Computed values

According to PBE+D3(BJ), BiVTe4 (P2/m) has a calculated band gap of 0.00 eV.
According to HSE06@PBE, Mg3Zn5O8 (Pm) has a calculated minimum direct band gap of 3.233 eV.
According to MACE-MPA-0 (machine-learned potential), silver cobaltite (P6_3mc) has an average volume per atom of 11.0 Å3/atom.
At the DFT-r2SCAN level, LiBi (P4/mmm) shows an elastic stiffness constant C13 of 19.23 GPa, an elastic stiffness constant C33 of 50.03 GPa, an elastic stiffness constant C44 of 6.33 GPa, a ν (Hill average) of 0.339, an isotropic aggregate VP of 2.743 km/s and an aggregate shear-wave velocity VS of 1.355 km/s.
According to PET-MAD-S 1.6 (machine-learned potential), tellurium (Cmmm) has an average volume per atom of 32.4 Å3/atom. As measured, Te (P3121) has a volume of 33.94 Å³/atom (diffraction).
At the HSEsol level, Cs2PtC2 (P-3m1) shows a calculated minimum direct band gap of 1.909 eV.
At the DFT-PBEsol level, PbSnF2Cl2 (P4mm) shows a calculated minimum direct band gap of 2.961 eV.
At the DFT-PBEsol level, Li2InSn (Fm-3m) (under 6 GPa pressure) shows an average volume per atom of 16.9 Å3/atom.
According to PET-OMAD-S (machine-learned potential), GeSi2O6 (C2) (-2% uniaxial deformation along [001]) has an average volume per atom of 13.0 Å3/atom.
At the DFT-PBEsol level, ordered Sc0.6In0.4N (C2/m) (-0.5% uniaxial deformation along [001]) (remark: doubtful: the differences between the cells may be largely numerical noise or rounding) shows an electron band mass of 0.51 m_0.
According to PBE+rVV10L, TlGaTi2S6 (Pmm2) ((001) biaxial strain, ε = +0.8%) (remark: doubtful: the gap is so narrow that the bands may be crossed or inverted) has a calculated minimum direct band gap of 0.361 eV.
At the DFT-PBEsol level, ordered Sn0.625Si0.375 (P3m1) ((0001) biaxial strain, ε = +1.5%) shows a density of states within about 0.2 eV of the Fermi energy of 0.142 states/eV per atom, an elastic strain energy of 3.506 meV per atom and an average in-plane normal stress (+ tensile, − compressive) of 1.404 GPa.
According to DFT-PBE, YGaAl2N4 (P-42m) has a calculated minimum direct band gap of 2.342 eV.
According to PET-MAD-S 1.6 (machine-learned potential), Ti2PtPdSi4 (Pm) has an average volume per atom of 14.9 Å3/atom.
At the PET-MAD-S 1.6 (machine-learned potential) level, HfZrTiN3 (Imm2) (biaxially strained by +1.5% in the (001) plane, cell otherwise fixed) shows an elastic strain energy of 8.105 meV per atom and an average in-plane normal stress (+ tensile, − compressive) of 7.466 GPa.
At the DFT-PBE level, Ba2HgZnO4 (P2) ((100) biaxial strain, ε = +3%) (remark: doubtful) shows an elastic strain energy of 9.714 meV per atom.
At the SevenNet-l3i5 (machine-learned potential) level, AlBSb2 (P3m1) shows an average volume per atom of 24.2 Å3/atom.
According to SevenNet-l3i5 (machine-learned potential), lithium hexafluorotitanate (P4_2/mnm) (-1% uniaxial deformation along [100]) has an average volume per atom of 11.2 Å3/atom. When unstrained Li2TiF6 (P42/mnm) is measured, the volume is 10.64 Å³/atom (diffraction).
At the DFT-PBEsol level, Ta2NbW2C5 (C2/m) (+1.5% uniaxial deformation along [001]) shows a density of states within about 0.2 eV of the Fermi energy of 0.396 states/eV per atom, an elastic strain energy of 2.927 meV per atom and an applied uniaxial stress (σ > 0 for tension) of 6.198 GPa.
At the DFT-PBEsol level, TaFePtNi (P4mm) shows a density of states within about 0.2 eV of the Fermi energy of 0.957 states/eV per atom, a mean Fermi speed of 3.151 10⁵ m/s, a spin polarisation in the vicinity of the Fermi level of -46.97 % and a maximum site-projected spin moment of 2.845 Bohr magnetons.
According to DFT-PBE, Zn2SnSiO6 (R3) has a directional harmonic mean hole mass ⟨1/mh*⟩⁻¹ of 2.865 m_0.
At the AM05 level, Ga2AlPAs2 (P3m1) (-0.75% biaxial strain in the (11-20) plane) shows a directional harmonic mean hole mass ⟨1/mh*⟩⁻¹ of 0.159 m_0.
At the SevenNet-0 (machine-learned potential) level, FeNi2 (I4/mmm) shows an elastic stiffness constant C44 of 59.54 GPa, a ν (Hill average) of 0.338, an isotropic aggregate VP of 4.509 km/s, an aggregate shear-wave velocity VS of 2.233 km/s and a θD^el of 338.4 K.
At the vdW-DF-cx level, bismuth vanadium tetraoxide (Cmmm) (remark: without LO-TO splitting) shows a highest-frequency Γ mode without LO–TO splitting of 708 cm^-1. Experimentally, BiVO4 (monoclinic scheelite (clinobisvanite), C2/c) has a highest zone-centre phonon of 826 cm⁻¹ (powder, Raman spectroscopy).
At the PBE+D3(BJ) level, Bi2STe2 (R3m) (under 4.5 GPa pressure) shows an average volume per atom of 28.0 Å3/atom. Experiment gives Bi2STe2 (R-3m) at ambient pressure a volume of 32.29 Å³/atom (diffraction).
At the DFT-PBE level, ordered PdGe0.25Si0.75 (Pm) shows a density of states within about 0.2 eV of the Fermi energy of 0.261 states/eV per atom.
According to rev-vdW-DF2, In2Al4N5Sb (P3m1) ((0001) biaxial strain, ε = +1%) has a strain perpendicular to the (0001) plane of -0.392 %.
According to HSE06@PBE, AlGa3N4 (Pmm2) has a calculated minimum direct band gap of 2.636 eV. In the lab, AlGa3N4 (alloy, P63mc) shows a band gap of 3.95 eV (film, 106 nm, 300 K, spectroscopic ellipsometry).
At the PET-OMat-S (machine-learned potential) level, rock-salt lutetium monotelluride shows a ΔHf of -1.09 eV/atom.
According to rev-vdW-DF2, iron thiophosphate (C2/m) ((001) biaxial strain, ε = -1.2%) (remark: not the ground state) has a maximum site-projected spin moment of 3.081 Bohr magnetons, an elastic strain energy of 2.874 meV per atom and an average in-plane normal stress (+ tensile, − compressive) of -1.935 GPa. Experimentally, unstrained FePS3 (monoclinic layered, C2/m) has an ordered moment of 4.52 μB (single crystal, for Fe, 2 K, single-crystal neutron diffraction).
According to DFT-PBE, Cs2Se (P63/mmc) has a lattice parameter along the a axis of 6.067 Å, a c-axis lattice parameter of 8.210 Å, a crystallographic density Dx of 4.376 g cm⁻³, a mean nearest-neighbor separation of 3.688 Å, a shortest bond length from Se to its first coordination sphere of 3.503 Å and a longest Se bond length in the first coordination shell of 3.503 Å. Experimentally, Cs2Se (phase not stated) has a density of 4.39 g/cm³ (pycnometric).
At the GFN1-xTB (tight binding) level, NbMoSSe3 (P3m1) shows an average volume per atom of 18.2 Å3/atom.